Q: What does DFT-r2SCAN give for ZnSiO3 (R3c)?
A: The total (electronic + ionic) dielectric constant is 24.3.

Task: estimate the DFT (LDA) result for WIr5Al4 (P4/mmm, #123).
Answer: V/N 13.4 Å3/atom

Task: estimate the DFT-r2SCAN result for GePb2Te3 (P-3m1) (at 4 GPa).
Answer: V/N 29.7 Å3/atom

Q: What does PET-OMat-S+D3(BJ) (machine-learned potential) give for Ba5Se4Te (I4/m, #87)?
A: The bulk modulus is 36 GPa.

Q: What does BEEF-vdW give for WMo2STe2Se3 (Cm, #8)?
A: The V/N is 23.6 Å3/atom.

Q: What does DFT-r2SCAN give for Ba6Bi2SbBr3 (C2/m, #12) (remark: doubtful)?
A: The total (electronic + ionic) dielectric constant is 14.4.

Q: What does BLYP give for LiIrTe2 (P-3m1, #164) (+6.75% shear strain between [11-20] and [1-100]) (remark: without LO-TO splitting)?
A: The highest-frequency Γ mode without LO–TO splitting is 204 1/cm.

Task: estimate the r2SCAN+D3(BJ)-ATM+SOC result for GaTeCl (P21/m, #11).
Answer: V/N 30.3 Å3/atom
As measured, GaTeCl (Pnnm) has a volume of 28.80 Å³/atom (diffraction).